{"formula": "TiZrCrRu", "sg": "P4mm", "xc": "WC", "density of states within about 0.2 eV of the Fermi level [states/eV per atom]": 0.927, "mean Fermi velocity [10⁵ m/s]": 3.321, "spin polarisation near the Fermi level [%]": -58.06, "largest spin moment on one atom [μB]": 1.578}
{"formula": "Be2CuAlTe4", "sg": "#121", "case": "at 3 GPa", "xc": "HISS", "lowest optical phonon at the zone centre (negative if imaginary) [cm⁻¹]": 79.64}
{"formula": "MoCu6Zn", "sg": "#123", "xc": "r2SCAN+rVV10", "density of states within about 0.2 eV of the Fermi level [states/eV per atom]": 0.662}
{"formula": "KCaIrH6", "sg": "#216", "xc": "r2SCAN meta-GGA", "volume [Å³ per atom]": 11.8}
{"formula": "CdZn5Se6", "sg": "#115", "xc": "DD-r2SCANH", "calculated band gap [eV]": 2.56, "measured": "CdZn5Se6 (alloy, F-43m): band gap = 2.43 eV (295 K, free-exciton photoluminescence)"}
{"formula": "NiZnSn2O6", "sg": "#146", "xc": "HSE06 hybrid DFT", "calculated band gap [eV]": 3.21}
{"formula": "BaCaLaNbO6", "sg": "#82", "xc": "BEEF-vdW", "remark": "doubtful", "hole mass (harmonic mean over directions) [m_e]": 2.551}
{"formula": "CdHgZn2S4", "sg": "#111", "xc": "GW (G0W0@PBEsol)", "calculated smallest direct gap [eV]": 1.731}
{"formula": "Sr2GaNbO6", "sg": "#87", "xc": "PET-OMAD-S (machine-learned potential)", "lowest optical phonon at the zone centre (negative if imaginary) [cm⁻¹]": 26.43}
{"formula": "Ga4N3As", "sg": "#156", "case": "+3% uniaxial strain along [1-100]", "xc": "PET-MAD-S 1.6 (machine-learned potential)", "remark": "without LO-TO splitting", "highest zone-center phonon frequency [cm⁻¹]": 659}
{"formula": "InAl4P2As3", "sg": "#160", "xc": "MGGAC", "mean electron effective mass [electron masses]": 0.34}
{"formula": "Ti2TaW3", "sg": "#156", "xc": "EAM (force field)", "bulk modulus [GPa]": 184}
{"formula": "Ti3LiAl2", "sg": "Cmmm", "xc": "PET-OMAD-S (machine-learned potential)", "lowest optical phonon at the zone centre (negative if imaginary) [cm⁻¹]": 179.7}
{"formula": "Be2SSe", "sg": "I-42d", "xc": "r2SCAN+D3(BJ)", "hole mass (harmonic mean over directions) [m_e]": 0.570}
{"formula": "SiGe", "sg": "P21", "case": "-1% uniaxial strain along [100]", "xc": "PET-MAD-S 1.6 (machine-learned potential)", "volume [Å³ per atom]": 19.3}
{"formula": "BaSrB2O5", "sg": "#1", "xc": "GGA-PBEsol", "remark": "doubtful", "hole mass (harmonic mean over directions) [m_e]": 3.310}
{"formula": "AgCaSbO4", "sg": "I-4", "xc": "r2SCAN meta-GGA", "remark": "doubtful: two programs disagree under PBEsol", "lattice constant c [Å]": 8.149}
{"formula": "W2NbC2Si", "sg": "Amm2", "xc": "GGA-PBEsol", "longitudinal speed of sound in a polycrystal [km/s]": 5.842, "transverse speed of sound in a polycrystal [km/s]": 2.780, "elastic Debye temperature [K]": 402.4}
{"formula": "Nb10ReNi", "sg": "#139", "xc": "HSE06 hybrid DFT", "remark": "without LO-TO splitting", "highest zone-center phonon frequency [cm⁻¹]": 251}
{"formula": "SiP", "sg": "P-3m1", "case": "+0.5% biaxial strain in the (0001) plane", "xc": "HSE06+D3(BJ)", "calculated smallest direct gap [eV]": 2.572, "measured": "unstrained SiP (Cmc21): band gap = 1.71 eV"}
{"formula": "Mg2Cd4S5Se", "sg": "Pmm2", "xc": "r2SCAN+SOC", "volume [Å³ per atom]": 19.9}
{"formula": "vacancy-ordered double perovskite Cs2TiBr6", "case": "on the lattice of Cs2ZrBr6", "xc": "r2SCAN meta-GGA", "remark": "without LO-TO splitting", "highest zone-center phonon frequency [cm⁻¹]": 248}
{"formula": "AgNi2Ga", "sg": "#123", "xc": "HSE06 hybrid DFT", "density of states within about 0.4 eV of the Fermi level [states/eV per atom]": 0.228}
{"formula": "HfZr3Pd2", "sg": "P4mm", "xc": "PET-OMAD-S (machine-learned potential)", "volume [Å³ per atom]": 19.3}
{"formula": "NaCaClBr2", "sg": "#63", "xc": "HSE06 hybrid DFT", "mean electron effective mass [electron masses]": 0.35}
{"formula": "Nb4Rh4Sn3Sb", "sg": "P-43m", "case": "+0.5% biaxial strain in the (111) plane", "xc": "HSE03", "volume [Å³ per atom]": 19.4}
{"formula": "Ir2CuZn5", "sg": "#139", "case": "on the lattice of Ni2CuZn5", "xc": "HSE06 hybrid DFT", "density of states within about 0.2 eV of the Fermi level [states/eV per atom]": 0.318}
{"formula": "BaZnO2", "sg": "#166", "case": "at 3 GPa", "xc": "revPBE0", "calculated smallest direct gap [eV]": 5.557}
{"formula": "CuAu-I-type MnNi", "xc": "rMS-RPBEl", "net magnetic moment [μB per atom]": 0.01}
{"formula": "Nb2CrMn", "sg": "#225", "case": "-1% uniaxial strain along [001]", "xc": "HSE06 hybrid DFT", "density of states within about 0.2 eV of the Fermi level [states/eV per atom]": 0.688, "mean Fermi velocity [10⁵ m/s]": 4.896, "energy relative to the unstrained cell [meV/atom]": 1.653, "uniaxial stress, positive in tension [GPa]": -4.008}
{"formula": "TiNb5", "sg": "#65", "case": "at 2.5 GPa", "xc": "SevenNet-l3i5 (machine-learned potential)", "volume [Å³ per atom]": 17.8}
{"formula": "MgBe2P2", "sg": "P-3m1", "xc": "vdW-DF2", "calculated smallest direct gap [eV]": 2.948}